PET-OMat-S (machine-learned potential) predicts that Sc8Ru2ZnCd (I4/mmm) has a ΔH_f of -0.3 eV per atom. DFT-PBEsol predicts that Ta12SnRh3 (Fm-3) has a density of states N(E) averaged over approximately E_F ± 0.4 eV of 0.900 states/eV per atom. MACE-MPA-0 (machine-learned potential) gives Ba2 O6 Y1 Zr1 (C2/m) ((010)-plane biaxial strain: +0.75%) an average volume per atom of 17 Å^3/atom. PET-OMat-S (machine-learned potential) predicts that Cu1 Hf1 Nb2 (P4/mmm) has a single-crystal elastic constant C11 of 193.9 GPa, a single-crystal elastic constant C12 of 106.8 GPa, a single-crystal elastic constant C13 of 101.2 GPa, a single-crystal elastic constant C33 of 234.5 GPa and a single-crystal elastic constant C44 of 57.28 GPa. RS-DDH gives PbMn2Cl6 (P-31m) a largest single-site spin moment (m_max) of 4.552 μB. DFT (r2SCAN) predicts that Cl6 Ir1 K1 Mg1 (P312) has an average volume per atom of 27 Å^3/atom. DFT (r2SCAN) predicts that La3 Ni2 Sn7 (Cmmm) (uniaxial strain ∥ [010]: -1.6%) has a density of states N(E) averaged over approximately E_F ± 0.4 eV of 0.398 states/eV per atom and a σ (uniaxial, tension positive) of -1.932 GPa. DFT-PBEsol gives Al1 Mg1 Sb1 Te4 (I-4) (remark: doubtful: the cell is unstable against strain in DFT) a single-crystal elastic constant C11 of 36.85 GPa, a single-crystal elastic constant C12 of 23.87 GPa, a single-crystal elastic constant C13 of 15.52 GPa, a single-crystal elastic constant C33 of 27.06 GPa and a single-crystal elastic constant C44 of -1.86 GPa. r²SCAN+rVV10 gives TiPt2Al5 (P2/m) an average volume per atom of 15 Å^3/atom. TASK gives Ce1 Pt2 Zn3 (P6/mmm) ((0001)-plane biaxial strain: -1%) a density of states N(E) averaged over approximately E_F ± 0.2 eV of 1.045 states/eV per atom, a spin polarisation of the electronic states near the Fermi level of 60.41 % and a largest single-site spin moment (m_max) of 0.716 μB. DFT-PBEsol gives KInS2 (Pna21) a m_h* (harmonic average over directions) of 1.017 mₑ and a median optical transition energy of 5.624 eV. PBEsol+SOC gives Ca2 Co3 Zn1 (R-3m) a net spin moment of 0.5 Bohr magnetons per atom. MACE-MPA-0 (machine-learned potential) predicts that Al1 O4 Ta1 (P21/c) has an average volume per atom of 10 Å^3/atom. Measurements on Al1 O4 Ta1 (C2/m) find a volume of 11.73 Å³/atom (diffraction). PET-MAD-S 1.6 (machine-learned potential) predicts that Ag1 Au5 Hg1 Pd2 (P-1) (100% unlike-species pairs, P-1 ordering) has an incompressibility of 116 GPa. HISS gives Ca2 N2 Ni1 (C2/m) (uniaxial strain ∥ [010]: -0.5%) (remark: doubtful) a calculated minimum direct energy gap of 0.880 eV. DFT (r2SCAN) predicts that Mg3BN3 (P4/mmm) has a lowest zone-center optical phonon frequency (negative if imaginary) of 152.9 1/cm. Stillinger-Weber (force field) gives Cd4 Se1 Te4 Zn1 (R3m) a lowest zone-center optical phonon frequency (negative if imaginary) of 30.35 1/cm. DFT-PBEsol predicts that ZrPo (P63/mmc) (remark: doubtful) has an average electron speed at the Fermi level of 3.571 10⁵ m/s. hybrid DFT (HSE06) predicts that PbMnWO6 (P312) has a calculated energy gap of 1.9 eV. GFN1-xTB (tight binding) gives Se8 Ta1 W3 (Imm2) (uniaxial strain ∥ [100]: +1.5%) a density of states N(E) averaged over approximately E_F ± 0.4 eV of 0.347 states/eV per atom, an E_strain of 2.130 meV atom⁻¹ and a σ (uniaxial, tension positive) of 2.380 GPa. rev-vdW-DF2 predicts that Cl1 H1 Hf1 S1 (R3m) has a single-crystal elastic constant C33 of 49.26 GPa, a single-crystal elastic constant C44 of 10.93 GPa and a Hill-averaged Poisson ratio of 0.250. rVV10 predicts that Hf2 Se10 V2 W1 (P-3m1) has a crystal density of 6.887 g/cm³, an average nearest-neighbor distance of 2.617 Å, an a of 3.609 Å, a lattice parameter c of 30.62 Å and a W-site bond length averaged over the 6 nearest neighbours of 2.620 Å. MS-B86bl gives Al1 Au2 Ga1 Y1 (P4/nmm) a density of states N(E) averaged over approximately E_F ± 0.2 eV of 0.455 states/eV per atom. SevenNet-0 (machine-learned potential) predicts that Al4 As5 B2 Sb1 (P3m1) has a ΔH_f of -0.1 eV per atom. vdW-DF-C09 gives Ir1 Ta1 Ti2 (P4/mmm) a density of states N(E) averaged over approximately E_F ± 0.2 eV of 0.901 states/eV per atom and an average electron speed at the Fermi level of 3.566 10⁵ m/s. SevenNet-0 (machine-learned potential) gives Ba2 S2 Te2 Zr1 (I4/mmm) (uniaxial strain ∥ [001]: +3%) an E_strain of 3.227 meV atom⁻¹ and a σ (uniaxial, tension positive) of 0.990 GPa. DFT-PBEsol gives I6 K2 Te1 (I4/m) a ΔH_f of -0.9 eV per atom. SevenNet-l3i5 (machine-learned potential) predicts that C6 Cr1 Si4 W1 (P3m1) ((0001)-plane biaxial strain: +0.8%) has an average volume per atom of 11 Å^3/atom. rVV10 predicts that Ag1 Cr1 Pd2 (P4/mmm) has a single-crystal elastic constant C12 of 90.73 GPa, a single-crystal elastic constant C13 of 115.5 GPa, a single-crystal elastic constant C33 of 176.2 GPa, a single-crystal elastic constant C44 of 84.07 GPa, a largest single-site spin moment (m_max) of 3.384 μB and a magnetocrystalline anisotropy energy (positive for an easy axis) of 0.018 meV atom⁻¹. SCAN predicts that LaPt2Al2 (P4/nmm) (remark: doubtful: it includes the strain energy of another functional's geometry) has a ΔH_f of -1.4 eV per atom. DFT (LDA) gives C4H6 (C2/m) an average volume per atom of 8 Å^3/atom. DFT-PBEsol gives Ca2 O8 Se1 W1 (P2/c) an average volume per atom of 13 Å^3/atom.